DFT results

Experimentally, TaNO (P21/c) at ambient pressure has a smallest direct gap of 2.67 eV (powder, optical). beta-TaNO in P21/c (at 10 GPa) was studied in optB86b-vdW, where its calculated lowest direct bandgap equals 2.142 eV.
tetragonal Au₅Cu₃ in I4mm, tetragonal (at 8 GPa) was studied in AM05, where its calculated bandgap energy equals 0.00 eV.
Within MACE-MPA-0 (machine-learned potential), orthorhombic Sc₄SbTe₃ in Pmm2, orthorhombic is found to have a Hill shear modulus of 36.33 GPa, a modulus of elasticity (Hill average) of 91.63 GPa, a ν (Hill average) of 0.261, an isotropic aggregate VP of 4.509 km s⁻¹, a shear sound speed (polycrystalline) of 2.564 km s⁻¹ and a Debye temperature from elastic constants of 287.6 K.
Within SevenNet-l3i5 (machine-learned potential), tetragonal lithium thioantimonate in I4/mmm, tetragonal (at 4.5 GPa) is found to have a cell volume per atom of 16.5 Å³ per atom.